Simulation summary

crystal & space group & theory & result & expt. \\
\hline
MgHgS2 & P-4m2 & PET-OMAD-S (machine-learned potential) & polycrystalline shear modulus in the Voigt-Reuss-Hill approximation 15.99 GPa; Young's modulus (Voigt–Reuss–Hill average) 43.86 GPa; elastic modulus C$_{11}$ 85.66 GPa; elastic modulus C$_{12}$ 38.41 GPa; elastic modulus C$_{13}$ 50.87 GPa; elastic modulus C$_{33}$ 63.43 GPa & - \\
tetragonal yttrium thiophosphate & I-4 & DFT (r2SCAN) & mean atomic volume 24.0 Å^3/atom & YPS4 (I41/acd): volume 22.47 Å³/atom (diffraction) \\